Computed values

| Compound | Symmetry | System | Functional | Remark | Result | lab value |
|---|---|---|---|---|---|---|
| CdPb | #166 | (11-20) facet, 8.5 Å thick film | DFT (LDA) | - | vacuum work function 4.06 eV | - |
| In6AlGaP8 | P1 | - | PBE+D3 | - | electron effective mass m* 0.08 m₀ | - |
| MgZn3Se4 | P-43m | - | DFT-PBE | - | incompressibility 53 GPa | - |
| Ru2IrNi2Al5 | #99 | (110) facet, 4.2 Å thick film | DFT-PBEsol | - | electronic density of states near the Fermi level (within about 0.2 eV) 0.965 states/eV per atom | - |
| Li2CdZnP2 | #160 | (11-20) facet, 8.4 Å thick film | DFT (r2SCAN) | - | calculated VBM–CBM gap 1.45 eV | - |
| BaCuRuAs2 | #119 | (100) facet, 6.2 Å thick film | r²SCAN+rVV10 | - | electronic density of states near the Fermi level (within about 0.2 eV) 0.386 states/eV per atom | - |
| Co3PtSi4 | #146 | - | r²SCAN+rVV10 | - | calculated VBM–CBM gap 0.00 eV | - |
| inverse spinel MgGa2O4 | Imma | neutral O vacancy (next to 3 Ga and 1 Mg), 28-atom cell | DFT-PBEsol | - | calculated largest gap near EF 1.419 eV; calculated electronic gap between occupied and empty levels 1.419 eV | - |
| ordered Sc0.8In0.2N | #139 | (110) facet, 6.8 Å thick film | DFT (r2SCAN) | - | ionization energy 3.94 eV | - |
| Hf2Ta2NbC5 | #12 | S_C center (next to 1 Hf, 2 Nb and 3 Ta), 1 of 15 replaced | rev-vdW-DF2 | - | electronic density of states near the Fermi level (within about 0.4 eV) 0.280 states/eV per atom | - |
| TiO2 | C2 | F substituting for O (site 3 of 5), 1 in 16 | LDA+U | - | total spin moment per cell 1 Bohr magnetons; largest atomic spin magnetic moment 0.461 Bohr magnetons | - |
| WMoS2Se2 | #6 | two-dimensional crystal, number of layers: 2 | DFT-PBE | doubtful | electron effective mass m* 0.55 m₀ | - |
| LiIn | #221 | neutral Vac_In center, 32-atom simulation cell | DFT (LDA) | - | electronic density of states near the Fermi level (within about 0.4 eV) 0.300 states/eV per atom | - |
| SrRh2Ge2 | #139 | - | DFT-PBE | - | heat of formation -0.77 eV per atom | - |
| zinc silicon nitride (ZnSiN2) | #160 | - | PBE+D3(BJ) | doubtful: it includes the strain energy of another functional's geometry | heat of formation -0.56 eV per atom | - |
| ordered Mg0.75Zn0.25O | #123 | (110) facet, 4.2 Å thick film | DFT-PBE | doubtful: it includes the strain energy of another functional's geometry | surface energy γ 0.78 J/m^2 | - |
| NbVO5 | #8 | (010) facet, 5.6 Å thick film | DFT-PBEsol | - | calculated lowest direct bandgap 1.869 eV | - |
| zirconium(IV) oxide (ZrO2) | - | (010) slab, approx. thickness 8 Å, Sn instead of the outermost Zr | DFT-PBEsol | - | ionization energy 5.89 eV | - |
| Cs4Tl3InI8 | #164 | - | PET-OMAD-S (machine-learned potential) | - | Voigt–Reuss–Hill shear modulus 4.22 GPa; Young's modulus (Voigt–Reuss–Hill average) 11.35 GPa; elastic constant C11 14.11 GPa; elastic constant C12 10.14 GPa; elastic constant C13 11.06 GPa; elastic constant C33 19.71 GPa | - |
| rock-salt barium monoselenide | - | - | DFT (r2SCAN) | - | cell volume per atom 36.7 Å3/atom | volume 35.94 Å³/atom (diffraction) |
| GaAlS3 | C2/m | (001) surface, 13.8 Å film | DFT-PBE | - | mean nearest-neighbor separation 2.298 Å; distance between the top and bottom atomic planes of the slab 12.60 Å; minimum atomic pair distance r_min 2.263 Å | - |
| Al7InP4As2Sb2 | #8 | - | DFT (r2SCAN) | - | hole effective mass (harmonic mean over directions) 0.278 m₀ | - |
| rock-salt lead monoselenide | - | (110) facet, 8.8 Å thick film | hybrid DFT (HSE06) | - | calculated VBM–CBM gap 1.76 eV | bulk PbSe (Fm-3m): band gap 0.26 eV (295 K, optical absorption edge) |
| TlTaS3 | Pnma | (010) surface, 6.9 Å film | PET-OMat-S (machine-learned potential) | - | surface energy γ 0.11 J/m^2 | - |